Y3Sc2AlN6 (Cm) | DFT-PBEsol | shear modulus (Hill average) 118.0 GPa | Young's modulus (Hill average) 290.0 GPa | Poisson's ratio (Hill average) 0.229
monoclinic CoIrSb2P2 (Pc) | PET-OMat-S+D3(BJ) (machine-learned potential) | shear modulus (Hill average) 88.70 GPa | Young's modulus (Hill average) 221.7 GPa | highest zone-centre vibration of the computed cell 462.8 cm⁻¹ | energy of mixing from IrSbP and CoSbP in the P21/c structure 26.04 meV/atom | Poisson's ratio (Hill average) 0.250 | longitudinal speed of sound in a polycrystal 5.453 km/s
monoclinic CaMgLa4Se2S4 (Pm) | PET-OMat-S (machine-learned potential) | shear modulus (Hill average) 33.26 GPa | Young's modulus (Hill average) 85.30 GPa | highest zone-centre vibration of the computed cell 272.1 cm⁻¹ | energy of mixing from CaMgLa4S6 and CaMgLa4Se6 in the P2/m structure 13.20 meV/atom | Poisson's ratio (Hill average) 0.282 | longitudinal speed of sound in a polycrystal 4.672 km/s
monoclinic InGa3P3As (Pm) | GFN1-xTB (tight binding) | shear modulus (Hill average) 33.83 GPa | Young's modulus (Hill average) 87.24 GPa | Poisson's ratio (Hill average) 0.289 | Vickers hardness (empirical estimate) 5.109 GPa | longitudinal speed of sound in a polycrystal 5.110 km/s | transverse speed of sound in a polycrystal 2.783 km/s
hexagonal scandium tin bismuth nitride (Sc4SnBiN2) (P-6m2) | PET-OMat-S (machine-learned potential) | shear modulus (Hill average) 56.38 GPa | Young's modulus (Hill average) 142.7 GPa | elastic constant C11 195.2 GPa | elastic constant C12 73.26 GPa | elastic constant C13 54.26 GPa | elastic constant C33 165.1 GPa
monoclinic Mg2La8Ag4ZnCu (P2/m) | PET-OMAD-S (machine-learned potential) | shear modulus (Hill average) 8.08 GPa | Young's modulus (Hill average) 22.98 GPa | highest zone-centre vibration of the computed cell 198.5 cm⁻¹ | Poisson's ratio (Hill average) 0.422 | longitudinal speed of sound in a polycrystal 2.997 km/s | transverse speed of sound in a polycrystal 1.099 km/s
monoclinic cobalt nickel boride (CoNi3B4) (Cm) | MACE-MPA-0 (machine-learned potential) | shear modulus (Hill average) 111.2 GPa | Young's modulus (Hill average) 291.8 GPa | highest zone-centre vibration of the computed cell 691.0 cm⁻¹ | energy of mixing from CoB and NiB in the Cmcm structure 0.394 meV/atom | Poisson's ratio (Hill average) 0.312 | longitudinal speed of sound in a polycrystal 7.457 km/s
orthorhombic hafnium molybdenum nitride (HfMoN2) (Pnma) | PET-OMat-S (machine-learned potential) | shear modulus (Hill average) 162.5 GPa | Young's modulus (Hill average) 411.8 GPa | Poisson's ratio (Hill average) 0.267 | longitudinal speed of sound in a polycrystal 6.665 km/s | transverse speed of sound in a polycrystal 3.757 km/s | elastic Debye temperature 561.1 K
monoclinic BaSr3Ag4As2Sb2 (Cm) | MACE-MPA-0 (machine-learned potential) | shear modulus (Hill average) 25.31 GPa | Young's modulus (Hill average) 63.17 GPa | highest zone-centre vibration of the computed cell 168.2 cm⁻¹ | energy of mixing from Ba2Ag2AsSb and Sr2Ag2AsSb in the P-6m2 structure 3.144 meV/atom | Poisson's ratio (Hill average) 0.248 | longitudinal speed of sound in a polycrystal 3.518 km/s
orthorhombic lanthanum copper oxide (LaCuO3) (Ama2) | MACE-MPA-0 (machine-learned potential) | shear modulus (Hill average) 47.91 GPa | Young's modulus (Hill average) 126.9 GPa | Poisson's ratio (Hill average) 0.325 | longitudinal speed of sound in a polycrystal 5.626 km/s | transverse speed of sound in a polycrystal 2.868 km/s | elastic Debye temperature 394.4 K
SrMgZn2Ge2 (P-3m1) | PET-OMat-S (machine-learned potential) | shear modulus (Hill average) 12.72 GPa | Young's modulus (Hill average) 34.68 GPa | elastic constant C11 91.57 GPa | elastic constant C12 34.14 GPa | elastic constant C13 35.12 GPa | elastic constant C33 37.11 GPa
Sn6SiO8 (F-43m) | MACE-MPA-0 (machine-learned potential) | shear modulus (Hill average) 11.02 GPa | Young's modulus (Hill average) 28.85 GPa | elastic constant C11 32.31 GPa | elastic constant C12 21.56 GPa | elastic constant C44 17.76 GPa | Poisson's ratio (Hill average) 0.309
trigonal RuCo7Ni4 intermetallic (P3m1) | MACE-MPA-0 (machine-learned potential) | shear modulus (Hill average) 100.0 GPa | Young's modulus (Hill average) 258.5 GPa | elastic constant C11 361.0 GPa | elastic constant C12 162.1 GPa | elastic constant C13 107.9 GPa | elastic constant C33 391.5 GPa
In3Ga2P2Sb3 (R3m) | DFT-PBEsol | shear modulus (Hill average) 24.89 GPa | Young's modulus (Hill average) 64.42 GPa | elastic constant C11 85.06 GPa | elastic constant C12 36.48 GPa | elastic constant C13 30.83 GPa | elastic constant C33 104.0 GPa
M-YTaO4 (C2/c) | DFT-PBEsol | shear modulus (Hill average) 77.68 GPa | Young's modulus (Hill average) 201.3 GPa | Poisson's ratio (Hill average) 0.295 | longitudinal speed of sound in a polycrystal 5.918 km/s | transverse speed of sound in a polycrystal 3.188 km/s | elastic Debye temperature 461.7 K; vs experimental value: YTaO4 (P2/c): Young's modulus 182 GPa (film, nanoindentation)
Mo2As2P (Cm) | PET-OMat-S (machine-learned potential) | shear modulus (Hill average) 69.22 GPa | Young's modulus (Hill average) 170.6 GPa | highest zone-centre vibration of the computed cell 377.8 cm⁻¹ | energy of mixing from Mo2P3 and Mo2As3 in the C2/m structure 7.464 meV/atom | Poisson's ratio (Hill average) 0.232 | longitudinal speed of sound in a polycrystal 5.223 km/s